First-principles data

formula  symmetry  system  theory  remark  result  experiment
rammelsbergite (NiAs2)  Pnnm  (001) surface, 3.6 Å film  r²SCAN  -  mean nearest-neighbour (NN) spacing 2.269 Å; separation of the film's two opposite outermost atomic planes 2.182 Å; shortest interatomic distance 2.269 Å  -
quartz (SiO2)  #152  (0001) slab, 7.3 Å film  HSE06@PBE  -  theoretical minimum direct band gap 5.557 eV  bulk SiO2 (P42/mnm): optical gap = 8.75 eV (single crystal, 290 K, optical absorption threshold)
CoNiSi4  P4/mmm  neutral H interstitial, 24-atom cell  GGA-PBEsol  -  density of states within about 0.4 eV of the Fermi energy 0.161 states/eV per atom  -
La2HgPbSi2  #44  (010) slab, 9.1 Å film  GGA-PBEsol  -  WF 3.23 eV  -
Ta2Co  #140  (101) slab, 7.7 Å film  r²SCAN  doubtful: it includes the strain energy of another functional's geometry  surface energy γ 2.97 J/m²  -
face-centered cubic Pd  -  neutral O_i center, 27-atom cell  LDA  doubtful  density of states within about 0.4 eV of the Fermi energy 1.484 states/eV per atom  -
BAlAsBi  #160  (11-20) slab, 3.9 Å film  PBE+D4  doubtful: it includes the strain energy of another functional's geometry  surface energy γ 0.77 J/m²  -
thortveitite-type Mg2As2O7  -  -  PBE+D3(BJ)  doubtful: it includes the strain energy of another functional's geometry  formation enthalpy -1.74 eV per atom  -
matlockite-type SrFI  -  2D slab, 2 layers  SevenNet-0+D3(BJ) (machine-learned potential)  without LO-TO splitting  highest Γ-point phonon frequency 281 1/cm  -
Sc2InAlN4  C2/m  (010) surface, 7.9 Å film  LDA  -  electron affinity χ 3.50 eV  -
HfVS4  #10  -  LDA  -  density of states within about 0.4 eV of the Fermi energy 0.548 states/eV per atom; spin polarization around the Fermi energy 43.20 %; maximum atom-resolved spin moment 0.716 μB  -
InSe  #2  -  HSEsol  -  theoretical bandgap 1.58 eV  InSe (rhombohedral, R3m): band gap = 1.32 eV (indirect)